Computed values

| crystal | space group | case | measured | method | remark | result |
|---|---|---|---|---|---|---|
| SiTeO4 | Cmmm, orthorhombic | under an applied pressure of 5 GPa | - | PBE | - | lattice parameter along the a axis 6.659 Å; b-axis length 6.682 Å; cell length c 2.956 Å; volumetric mass density 5.547 g/cc; mean nearest-neighbour distance 1.866 Å; d_min(O–first shell) 1.768 Å |
| TiMoS5 | Pmn21 | at 1 GPa | - | PBEsol | doubtful: the cell's symmetry or starting geometry may have kept it from a lower structure | lattice parameter along the a axis 4.660 Å; b-axis length 4.790 Å; cell length c 13.93 Å; volumetric mass density 3.248 g/cc; mean nearest-neighbour distance 2.220 Å; d_min(S–first shell) 2.113 Å |
| CuCo7 | P4/mmm, tetragonal | ε_biax = -0.5% in the (001) plane | - | PBE | - | lattice parameter along the a axis 2.479 Å; cell length c 14.28 Å; volumetric mass density 9.008 g/cc; mean nearest-neighbour distance 2.470 Å; d_min(Co–first shell) 2.460 Å; longest Co–X distance (X = first-shell neighbor) 2.570 Å |
| Si3CGe2 | P3m1, trigonal | ε_biax = -4.5% in the (0001) plane | - | PBEsol | - | lattice parameter along the a axis 3.479 Å; cell length c 9.365 Å; volumetric mass density 4.087 g/cc; mean nearest-neighbour distance 2.125 Å; d_min(Ge–first shell) 2.288 Å; longest Ge–X distance (X = first-shell neighbor) 2.389 Å |
| Cu2CdSnO4 | I4mm, tetragonal | under an applied pressure of 10 GPa | - | r²SCAN+D3(BJ) | - | lattice parameter along the a axis 5.460 Å; cell length c 6.045 Å; volumetric mass density 7.782 g/cc; mean nearest-neighbour distance 2.027 Å; d_min(Cd–first shell) 2.377 Å; longest Cd–X distance (X = first-shell neighbor) 2.377 Å |
| TaWSe4 | P-6m2 | - | W0.50Ta0.50Se2 (alloy, CdCl2 type, R-3m): density 8.999 g/cm³ (powder, X-ray density) | rev-vdW-DF2 | - | lattice parameter along the a axis 3.376 Å; cell length c 12.97 Å; volumetric mass density 8.831 g/cc; mean nearest-neighbour distance 2.575 Å; d_min(Se–first shell) 2.560 Å; longest Se–X distance (X = first-shell neighbor) 2.591 Å |
| titanium orthosilicate | Cmmm, orthorhombic | - | - | PBE | - | lattice parameter along the a axis 6.296 Å; b-axis length 6.360 Å; cell length c 2.805 Å; volumetric mass density 4.138 g/cc; mean nearest-neighbour distance 1.840 Å |
| BaPb2Sn3O9 | P4/mmm | +1.5% uniaxial strain along [110] | - | PBEsol | - | lattice parameter along the a axis 4.115 Å; cell length c 12.23 Å; volumetric mass density 8.438 g/cc; mean nearest-neighbour distance 2.212 Å; d_min(O–first shell) 2.025 Å; longest O–X distance (X = first-shell neighbor) 2.062 Å |
| Li8VO6 | R-3 | +0.75% biaxial strain in the (0001) plane | - | PBEsol | - | lattice parameter along the a axis 5.352 Å; cell length c 14.72 Å; volumetric mass density 2.761 g/cc; mean nearest-neighbour distance 1.917 Å; d_min(Li–first shell) 1.881 Å; longest Li–X distance (X = first-shell neighbor) 2.465 Å |
| CaMnBi2 | P4/nmm, tetragonal | ε_biax = -1% in the (110) plane | unstrained CaMnBi2 (P4/nmm): a = 4.498, c = 11.069 Å (295 K, neutron powder diffraction) | PBEsol | - | lattice parameter along the a axis 4.435 Å; cell length c 10.43 Å; volumetric mass density 8.310 g/cc; mean nearest-neighbour distance 2.981 Å; d_min(Mn–first shell) 2.770 Å; longest Mn–X distance (X = first-shell neighbor) 2.770 Å |
| ordered Sn0.25Si0.75O2 | C2/m, monoclinic | under an applied pressure of 6 GPa | - | PBEsol | - | lattice parameter along the a axis 8.493 Å; b-axis length 5.656 Å; cell length c 4.325 Å; volumetric mass density 5.292 g/cc; mean nearest-neighbour distance 1.797 Å; d_min(Sn–first shell) 1.997 Å |
| Ce3ZrO8 | P4/mmm, tetragonal | - | - | r²SCAN | - | lattice parameter along the a axis 3.777 Å; cell length c 10.74 Å; volumetric mass density 6.935 g/cc; mean nearest-neighbour distance 2.304 Å |